Computed values

ordered MgSe₀.₅Te₀.₅ (No. 160) was studied in DFT-LDA, where its average volume per atom equals 29.3 Å³ per atom. RhCuAl₄ (No. 65) was studied in DFT (PBE), where its electronic density of states near the Fermi level (within about 0.2 eV) equals 0.412 states/eV per atom. Within DFT (PBE), Fe₂CoPd (No. 123) (-1.5% (001) biaxial strain) is found to have an average volume per atom of 12.6 Å³ per atom. Within DFT (PBEsol), ordered SnS₁.₇₅Te₀.₂₅ (No. 160) is found to have a heat of formation of -0.37 eV/atom. Ag₃Co₃Sn₂ (No. 166) was studied in PET-OMat-S (machine-learned potential), where its lowest ω_opt(Γ) (< 0 if imaginary) equals 58.28 cm⁻¹. Within vdW-DF, PdNiGe₂ (No. 31) is found to have a heat of formation of -0.19 eV/atom. Within DFT (PBEsol), LuScTaNbO₈ (No. 3) (+1.5% (010) biaxial strain) is found to have an elastic strain energy of 4.958 meV atom⁻¹ and a mean in-plane normal stress in the tension-positive convention of 4.662 GPa. Within r2SCAN meta-GGA, IrNi₃Si₄ (No. 9) (uniaxial [001] strain of +0.8%) is found to have an average volume per atom of 12.6 Å³ per atom. ordered Mg₀.₅Zn₀.₅O (No. 115) (+1% (001) biaxial strain) was studied in DFT (PBE) (remark: without LO-TO splitting), where its ω_max(Γ) equals 515 cm⁻¹. Within GFN1-xTB (tight binding), HfZr₃S₂Se₆ (No. 6) (uniaxial [010] strain of +3%) (remark: doubtful: it relaxed to a cell whose proportions differ from the given one's by over 8%) is found to have an elastic strain energy of 4.425 meV atom⁻¹ and a uniaxial tensile stress (negative in compression) of 1.927 GPa. MoVS₂Se₂ (No. 156) (-3% (0001) biaxial strain) was studied in PBE+D3(BJ), where its calculated E_gap equals 0.00 eV. Within rev-vdW-DF2, HfZr₂VSe₈ (No. 156) (lattice fixed to that of HfZr₂VS₈) is found to have a net magnetic moment μ of 0.09 Bohr magnetons per atom. Hf₂ZrNbO₈ (No. 115) (uniaxial [110] strain of -0.75%) was studied in DFT (PBE), where its elastic strain energy equals 0.807 meV atom⁻¹ and its uniaxial tensile stress (negative in compression) equals -2.885 GPa. Within PBE+SOC, Sn₂CGe (No. 160) is found to have an electronic density of states near the Fermi level (within about 0.2 eV) of 0.191 states/eV per atom and a Fermi velocity averaged over the Fermi surface of 4.071 10⁵ m/s. Within DFT-LDA, InGaPAs (Pmm2) (+0.75% biaxial strain in the (001) plane) is found to have an elastic strain energy of 0.843 meV atom⁻¹ and a mean in-plane normal stress in the tension-positive convention of 0.771 GPa. ZrN (No. 194) was studied in PET-OMAD-S (machine-learned potential), where its Hill-averaged shear modulus GH equals 113.5 GPa, its modulus of elasticity (Hill average) equals 291.3 GPa, its elastic constant C11 equals 368.8 GPa, its elastic constant C12 equals 108.0 GPa, its elastic constant C13 equals 149.5 GPa and its elastic constant C33 equals 493.1 GPa. Measurements on ZrN (Fm-3m) find a Young's modulus of 340 GPa (sound velocity). Measurements on ZrN (rock salt, Fm-3m) find a shear modulus of 153 GPa (average shear modulus).